Computed values

Compound, Symmetry, System, observed, Method, Remark, Result
orthorhombic WY₂PbO₇, Cmcm, -, -, r²SCAN, -, density 7.37 g/cc; decomposition energy ΔE_d (compound minus competing phases) 79 meV per atom; atomisation energy per atom 6.39 eV per atom
triclinic C₁₁O₂₀S₂, P-1, -, -, r²SCAN+rVV10, -, bulk elastic modulus 9 GPa
tetragonal Ni₂LiSi₂, I4/mmm, -, -, PBEsol, -, E_form -0.43 eV per atom
tetragonal Nb₂K₃O₆F, I4/mmm, -, -, r²SCAN, -, E_form -2.80 eV per atom
orthorhombic NbTaZnO₆, Pbcn, -, -, r²SCAN, -, shear modulus G 57 GPa; elastic modulus (E) 154 GPa
MnAl2O4 spinel, Fd-3m, (100) surface, -, r²SCAN+U, may be polar, surface energy γ 1.95 J m-2
trigonal Mo₃W₄Se₂₄S₁₄, P3, -, -, HSE06+D3, -, cell volume per atom 25.6 Å³ per atom
tetragonal FeMn₄BaGe₂Sb, P4mm, -, -, r²SCAN, -, density 6.30 g/cc; decomposition energy ΔE_d (compound minus competing phases) 70 meV per atom; atomisation energy per atom 3.67 eV per atom; electronic density of states at the Fermi level N(E_F) 0.20 per eV per atom
Sr3CoN3, P63/m, -, -, HSE06, -, calculated minimum direct band gap 1.14 eV
hexagonal Ga₁₆CdY₇, P6/mmm, -, -, r²SCAN, -, shear modulus G 47 GPa; elastic modulus (E) 118 GPa
triclinic VTi₄Th₂Ca₂RbO₁₆, P-1, -, -, HSE06, -, calculated minimum direct band gap 1.83 eV
DyIn3O6, Ia-3, -, -, r²SCAN, 4f moments left out, net spin moment 0.00 μB per atom
CsNdTe2, R-3m, -, -, r²SCAN+rVV10, -, shear modulus G 17 GPa; elastic modulus (E) 43 GPa
tetragonal Ta₂Sc₇N₇, I4/mmm, -, -, r²SCAN, -, E_form -1.84 eV per atom
orthorhombic CdYCsSe₃(011) slab, Cmcm, -, -, r²SCAN+rVV10, -, surface energy γ 0.49 J m-2
Zr35Te, P-6m2, dilute Te solute, -, r²SCAN, -, dopant solution energy -1.24 eV; dopant solution energy at the solubility limit 1.07 eV; solute misfit volume ΔV -4.6 Å³; binding energy E_bind between a dopant atom and a vacancy 0.44 eV
orthorhombic Ag₂BaSiTe₄, I222, -, -, HSE06, -, calculated minimum direct band gap 0.57 eV
Si15BC16, Cm, (010) surface, -, r²SCAN, -, IP 5.54 eV
monoclinic ordered K₀.₅Li₀.₅YGeS₃, P2₁/m, -, -, r²SCAN+rVV10, -, density 3.35 g/cc; decomposition energy ΔE_d (compound minus competing phases) 85 meV per atom; atomisation energy per atom 4.64 eV per atom
orthorhombic CdSr₂As₂, Cmc2₁, -, "volume = 28.52 Å³/atom (150 K, diffraction)", r²SCAN+rVV10, -, cell volume per atom 31.0 Å³ per atom
rhombohedral SnCdF₆, R-3, -, -, TASK, -, calculated difference between the minimum direct gap and the fundamental gap with the TASK functional 0.00 eV
rhombohedral RhNiO₃(01-12) slab, R3c, slab: large, -, RPBE, -, ΔE_H₂O* (RPBE) -0.75 eV; ΔE_NH₃* (RPBE) -1.21 eV; H₂O adsorption energy minus NH₃ adsorption energy using the RPBE functional 0.46 eV
tetragonal InKTe₂, I4/mcm, -, "volume = 33.78 Å³/atom (296 K, diffraction)", r²SCAN+rVV10, -, cell volume per atom 33.9 Å³ per atom
monoclinic Al₂CuNiTa₂, C2/m, -, -, r²SCAN, -, density 10.58 g/cc; decomposition energy ΔE_d (compound minus competing phases) 17 meV per atom; atomisation energy per atom 5.67 eV per atom; electronic density of states at the Fermi level N(E_F) 0.64 per eV per atom